compound, symmetry, case, theory, remark, result, experiment
rhombohedral Bi3 O6 Sc1, "R-3, no. 148", -, r²SCAN, -, magnetic moment 0.00 μB per atom, -
CN, Pnnm, -, r²SCAN, -, formation energy 0.41 eV per atom, -
hexagonal Cu1 Ge1 Sr1, "P-6m2, no. 187", -, r²SCAN, -, root-mean-square Fermi velocity 5.85 10⁵ m/s; plasma frequency along a 5.58 eV; plasma frequency along b 5.58 eV; plasma frequency along c 2.18 eV, -
rhombohedral Hf7 O16 Sr2, "R-3, no. 148", "temperature: 300, grain: 20, mass of: Sr, mass: 40.1", "Boltzmann equation in the hybrid HSE06, with Sr's mass set to 40.1", -, "share of the lattice thermal conductivity that is tunnelling between modes at 300 K by the Boltzmann equation in HSE06, with one element's mass changed 11.28 %; share of the heat-carrying phonons' scattering that is by four-phonon collisions at 300 K by the Boltzmann equation in HSE06, with one element's mass changed 4.8 %; free path beyond which half of the heat is carried at 300 K by the Boltzmann equation in HSE06, with one element's mass changed 41.1 nm; lattice thermal conductivity along a at 300 K by the Boltzmann equation in HSE06, with one element's mass changed 5.03 W/(m K); lattice thermal conductivity along b at 300 K by the Boltzmann equation in HSE06, with one element's mass changed 5.03 W/(m K); lattice thermal conductivity along c at 300 K by the Boltzmann equation in HSE06, with one element's mass changed 5.73 W/(m K)", -
AlSe, P63/mmc, -, "AMSET without the carriers' screening of phonons (r²SCAN's bands fitted to HSE06's, with spin-orbit coupling)", -, mobility of holes at 600 K by AMSET 25 cm²/(V s); peak power factor with holes at 600 K by AMSET 7.9 μW/(cm K²); Seebeck coefficient with 10¹⁹ holes per cm³ at 600 K by AMSET 375 μV/K; peak figure of merit with holes at 600 K for an assumed lattice 0.39; mobility of holes at 600 K by AMSET along the second-best axis 7 cm²/(V s); rate at which polar phonons scatter holes in the pure crystal at 600 K 111.5 per ps, -
baryte (BaSO4), -, -, r²SCAN+rVV10, -, volume 14.2 Å³ per atom, "volume = 14.44 Å³/atom (293 K, diffraction)"
tetragonal Al4 Dy3, "P-4m2, no. 115", -, r²SCAN, -, shear modulus 35 GPa; Young's modulus 90 GPa, -
As2S3, Pnma, (301) surface, r²SCAN+rVV10, -, surface energy 0.24 J/m², -
ZB InP, -, -, HSE06, -, lattice thermal conductivity in its best direction at 300 K by the Boltzmann equation in HSE06 81.54 W/(m K), -
tetragonal Cd1 Ni2 Pr2, "P4/mbm, no. 127", -, r²SCAN, -, density 7.80 g/cm³; energy above competing phases 21 meV/atom; states at Fermi level 0.63 per eV per atom, -
Zn2SiO4-IV, -, -, r²SCANh, -, magnetic moment 0.00 μB per atom, -
NaGdTiO4, Pbcm, -, "r²SCAN+U with the gap of HSE06, with independent particles", -, film's extinction coefficient k at 365 nm 0.00; film's refractive index n at 365 nm 2.15, -
GdFeO3-type ErAlO3, -, -, "PBEsol, with the gap widened to HSE06's", 4f levels left out, electronic permittivity with the gap widened to HSE06's 3.6; static permittivity with the gap widened to HSE06's 18.1, -
orthorhombic Ba1 Gd2 Ni1 O5, "Immm, no. 71", -, GGA-PBEsol, -, "mean linear thermal expansion at 300 K in the full quasi-harmonic approximation by PBEsol 13.5 10⁻⁶/K; share of the positive part of the expansion at 300 K that modes with a negative Grüneisen parameter cancel, by PBEsol 0.00 %", -
tetragonal Ag1 In1 Se4 Sn1, "I-4, no. 82", -, HSE06, -, "least vertical distance from the electrons' band to the next, near its edge, in HSE06, up to 5 eV 1.67 eV", -
VO2(M1), -, -, r²SCAN+U, -, density 4.64 g/cm³; energy above competing phases 9 meV/atom, density = 4.65 g/cm³
RuIr2, P-3m1, -, r²SCAN, -, density 19.24 g/cm³; energy above competing phases 21 meV/atom; cohesive energy 6.85 eV/atom; states at Fermi level 0.89 per eV per atom, -
Sc2GeTe4, C2/m, -, G0W0 with the Wannier-Mott model (from r²SCAN), with the binding by the Wannier-Mott model, energy of the lowest direct exciton by G0W0 and the Bethe-Salpeter equation 1.39 eV, -
Mn7PtN2, P4/mmm, -, r²SCAN, -, bulk modulus 128 GPa, -
orthorhombic Ca1 N6, "Fddd, no. 70", -, r²SCANh, -, "electronic permittivity 2.93; lowest optical vibration at Γ 64 cm⁻¹; highest vibration at Γ, with the longitudinal shift 2292 cm⁻¹", -
tetragonal Sc1 Si1 V1, "P4/nmm, no. 129", -, r²SCAN, the magnetic order is undecided, magnetic moment 0.20 μB per atom, -
Sc5AsSe5, C2/m, -, anisotropic Eliashberg theory in r²SCAN, -, "superconducting temperature by anisotropic Eliashberg theory in r2SCAN, with any correction for spin-orbit coupling 0.0 K", -
monoclinic Mg1 Te3 Zn2, "Cc, no. 9", temperature: 300, "Boltzmann equation in PET-MAD, on a structure that the potential relaxed and DFT didn't", -, share of the heat-carrying phonons' scattering that is by four-phonon collisions at 300 K by the Boltzmann equation in a learned potential 22.0 %; free path beyond which half of the heat is carried at 300 K by the Boltzmann equation in a learned potential 411.7 nm; lattice thermal conductivity along a at 300 K by the Boltzmann equation in a learned potential 16.09 W/(m K); lattice thermal conductivity along b at 300 K by the Boltzmann equation in a learned potential 13.13 W/(m K); lattice thermal conductivity along c at 300 K by the Boltzmann equation in a learned potential 16.58 W/(m K), -
orthorhombic Nb1 O6 Rb1 Te1, "Imma, no. 74", (011) surface, r²SCAN, may be polar, surface energy 1.09 J/m², -
orthorhombic Cu1 Ga1 S1 Se1, "Pmm2, no. 25", (112) surface, r²SCAN, -, surface energy 0.46 J/m², -
As4Se5, P21, -, r²SCAN, -, calculated band gap 1.68 eV, -
2H-NbSe2, -, -, r²SCAN, -, "spin polarisation of the current, negative for the minority spin 0.00 %; lowest plasma frequency of any direction 2.26 eV; highest plasma frequency of any direction 3.35 eV; resistivity times mean free path 16.1 10⁻¹⁶ Ω m²; resistivity times mean free path, along the best axis 12.5 10⁻¹⁶ Ω m²; resistivity times mean free path, along the worst axis 38.8 10⁻¹⁶ Ω m²", -
monoclinic Os1 Te2 Th3, "C2/m, no. 12", -, HSE06, -, magnetic moment 0.00 μB per atom, -
orthorhombic Ca2 Cu2 Si3, "Cmcm, no. 63", -, r²SCAN, -, shear modulus 58 GPa; Young's modulus 141 GPa, -
tetragonal As2 Pd7 Sb1, "I4/mmm, no. 139", -, r²SCAN, -, volume 16.6 Å³ per atom, -
zinc-blende ZnS, -, -, r²SCAN, -, lattice thermal conductivity along a at 300 K by the Boltzmann equation in r2SCAN 36.10 W/(m K); lattice thermal conductivity along b at 300 K by the Boltzmann equation in r2SCAN 36.10 W/(m K); lattice thermal conductivity along c at 300 K by the Boltzmann equation in r2SCAN 36.10 W/(m K); free path beyond which half of the heat is carried at 300 K by the Boltzmann equation in r2SCAN 290.8 nm; mean lattice thermal conductivity with one isotope of each element at 300 K by the Boltzmann equation in r2SCAN 40.66 W/(m K); share of the heat-carrying phonons' scattering that is by four-phonon collisions at 300 K by the Boltzmann equation in r2SCAN 18.6 %, "thermal conductivity = 27 W/(m K) (300 K), thermal conductivity = 27.2 W/(m K) (298 K, multispectral-grade CVD)"
rhombohedral Cd1 Ga1 P1 S1, "R3m, no. 160", -, r²SCAN, -, calculated band gap 1.68 eV, -